DFT results

DFT-PBEsol run on orthorhombic Ca₂MgCu₄Ga₃ in #21 finished: density of states within about 0.4 eV of the Fermi energy = 0.464 states/eV per atom
DFT-PBEsol run on orthorhombic LaZrCo₁₀ in #47, Hᵢ⁰ center, 24-atom cell finished: density of states within about 0.4 eV of the Fermi energy = 1.370 states/eV per atom, spin polarization near the Fermi level = -60.24 %, M_tot per cell = 25.77 μ_B, largest local spin magnetic moment μ_spin = 1.535 μ_B
PET-OMAD-S (machine-learned potential) run on orthorhombic Mg₂CdS₃ (010) in #43, 6.0 Å film finished: surface formation energy = 0.55 J/m²
DFT (r2SCAN) run on monoclinic Zr₄Nb₂C₃N₃ in #12, V(C)⁰ center (site 2 of 2), 36-atom cell, from the pure elements finished: E_f = 1.91 eV
DFT (r2SCAN) run on cubic Ba₂YNbO₆ (110) in #225, 11.9 Å film finished: average nearest-neighbor distance ⟨dNN⟩ = 2.156 Å, film thickness (nucleus to nucleus) = 11.35 Å, shortest interatomic distance d_min = 1.833 Å
hybrid DFT (HSE06) run on tetragonal CaMgAu₂ in #123 finished: density of states within about 0.2 eV of the Fermi energy = 0.353 states/eV per atom, avg. Fermi velocity vF = 9.188 10⁵ m/s
DFT (LDA) run on orthorhombic MgY₂ in #63 finished: density of states within about 0.2 eV of the Fermi energy = 1.185 states/eV per atom
hybrid DFT (HSE06) run on monoclinic ordered GaP₀.₅As₀.₅ in #11, V(P)⁰ center, 32-atom cell finished: calculated widest gap in the density of states around EF = 0.320 eV, calculated electronic gap between occupied and empty levels = 0.000 eV [measured: undoped GaP0.5As0.5 (alloy, F-43m): band gap = 2.0 eV (300 K)]
DFT (r2SCAN) run on tetragonal Pb₃SnSe₃Te in #99 finished: enthalpy of formation = -0.57 eV/atom
DFT (LDA) run on orthorhombic HfCoSi in #62 (remark: doubtful: it includes the strain energy of another functional's geometry) finished: enthalpy of formation = -0.92 eV/atom
DFT-PBEsol run on tetragonal La₂YP₂ in #127 finished: enthalpy of formation = -1.29 eV/atom
hybrid DFT (HSE06) run on monoclinic ordered K₀.₅Na₀.₅Li₂AgI₄ in #8 finished: reciprocal of the direction-averaged inverse hole effective mass = 1.521 m₀, Voigt–Reuss–Hill shear modulus = 3.29 GPa, Hill Young's modulus EH = 9.19 GPa, max. Γ phonon freq. (computed cell) = 302.2 1/cm, enthalpy of mixing ΔH_mix from the Aem2 end members NaLi₂AgI₄ and KLi₂AgI₄ = 3.179 meV per atom, VRH Poisson's ratio = 0.396
vdW-DF3-opt1 run on orthorhombic NbRu₅ (100) in #65, 7.6 Å film (remark: doubtful: it includes the strain energy of another functional's geometry) finished: surface formation energy = 3.28 J/m²
HSE12+SOC run on Cu2ZnSiS2Te2 in C2, Se substituting for Te, 1 in 8 finished: calculated widest gap in the density of states around EF = 2.055 eV, calculated electronic gap between occupied and empty levels = 2.055 eV
DFT (LDA) run on NiSi, (001) film, about 8 Å thick, with Pt for the outermost Ni finished: density of states within about 0.2 eV of the Fermi energy = 0.378 states/eV per atom
PET-OMat-S (machine-learned potential) run on Nb3VRu4 in P4/mmm, neutral Nb vacancy (14-fold site), 32-atom cell, from the pure elements finished: E_f = 1.86 eV